DFT results

Formula	Symmetry	System	Method	Remark	Result	experiment
Al4B2N3Sb3	P3m1	-	rev-vdW-DF2	-	volume per atom 15.9 Å³ per atom	-
cubic silicon(IV) oxide	#198	-	optB86b-vdW	-	computed bandgap 5.74 eV	SiO2 (quartz, P3121): band gap = 9.0 eV (approximate)
orthorhombic MgPdO₂	#53	-	SevenNet-0 (machine-learned potential)	-	E_f -1.49 eV per atom	-
cubic K₂WAgBr₆	#225	at 4 GPa	vdW-DF-C09	-	volume per atom 26.8 Å³ per atom	-
hexagonal FeGe	P6/mmm	spins ferromagnetic	PBE	-	density of states within about 0.4 eV of the Fermi energy 0.821 states/eV per atom; spin polarisation of the electronic states near the Fermi level -46.70 %; largest single-site spin moment (m_max) 1.431 μB	FeGe (P6/mmm): ordered moment = 1.6 μB (single crystal, for Fe, 4.2 K, single-crystal neutron diffraction)
trigonal InAlN₂	#156	-	PBE0@PBE	-	computed smallest direct gap 2.391 eV	Al0.5In0.5N (alloy, wurtzite, P63mc): optical gap = 2.56 eV (film, sputtered on sapphire, degenerate n-type 10^20-10^21 cm-3, Burstein-Moss shifted)
wurtzite zinc monoselenide	#186	+0.5% uniaxial strain along [0001]	PBE+D3	-	computed bandgap 1.41 eV	unstrained ZnSe (wurtzite, P63mc): band gap = 2.8 eV (0 K, direct)
filled skutterudite LaFe₄Sb₁₂	-	+2.25% biaxial strain in the (111) plane	PBEsol	-	net spin moment 0.05 μB/atom	-
EuPt6Ga2Al4	Immm	-	PBE+U	-	net spin moment 0.54 μB/atom	-
hexagonal diiron silicide	#194	-	PBEsol	-	volume per atom 10.8 Å³ per atom	-
hexagonal tungsten mononitride	#187	+2.4% uniaxial strain along [1-100]	PET-MAD-S 1.6 (machine-learned potential)	without LO-TO splitting	highest-frequency Γ mode without LO–TO splitting 446 cm⁻¹	-
tetragonal SnSiSb₂	#123	-	rev-vdW-DF2	-	density of states within about 0.2 eV of the Fermi energy 0.573 states/eV per atom	-
rhombohedral MgZnSn₂O₆	#146	+3% biaxial strain in the (11-20) plane, other dimensions held	PBE	doubtful	reciprocal of the direction-averaged inverse hole effective mass 2.643 m0	-
wurtzite ZnO	P63mc	+2% uniaxial strain along [1-100]	LDA	-	me* 0.15 m0	unstrained ZnO (P63mc): electron mass = 0.27 m_e (mean value)
cubic lead zirconium oxide	-	-	PET-OMat-S (machine-learned potential)	-	longitudinal sound speed in the polycrystalline material 5.748 km/s; shear sound speed (polycrystalline) 3.150 km/s; elastic Debye temperature θD 427.1 K	-
KMgBi	P4/nmm	-	GW (G₀W₀@PBE)	-	computed smallest direct gap 0.942 eV	band gap = 0.02 eV (single crystal, 5.2 K, scanning tunnelling spectroscopy)
trigonal Cd₂SSe	#156	-4.5% biaxial strain in the (0001) plane, other dimensions held	PBEsol	-	computed smallest direct gap 0.695 eV	-
NaCrSe2	R-3m	+1.5% uniaxial strain along [1-100]	WC	-	net spin moment 0.75 μB/atom	unstrained NaCrSe2 (R-3m): saturation moment per atom = 0.75 μB (single crystal, in a saturating field, 2 K, SQUID magnetometry)
In3GaP4	Amm2	-1.5% biaxial strain in the (001) plane	PBE	-	computed smallest direct gap 0.641 eV	In0.75Ga0.25P (P63mc): band gap = 1.6 eV (nanostructure, 10 K, photoluminescence assigned to band-to-band emission)
monoclinic WMoS₂Se₂	#6	-	PBE+D3(BJ)	-	volume per atom 18.5 Å³ per atom	-
HfSnS4	-	sheet, +4.5% uniaxial strain along a shortest lattice vector	PBEsol	-	electron affinity χ 6.22 eV	-
V4GaS8	F-43m	-	r2SCAN	-	largest single-site spin moment (m_max) 1.265 μB	V4GaS8 (R3m): ordered moment = 0.3 μB (for V, the larger of two sites' moments, at 1.5 K, by neutron diffraction, on a powder)
SrCrSi2O7	Cmcm	-	PBE+U	-	length of lattice vector a 5.368 Å; b-axis length 14.81 Å; unit-cell edge length c 7.112 Å	-
monoclinic titanium orthosilicate	#3	+3% biaxial strain in the (010) plane	PBE	doubtful	reciprocal of the direction-averaged inverse hole effective mass 2.181 m0	-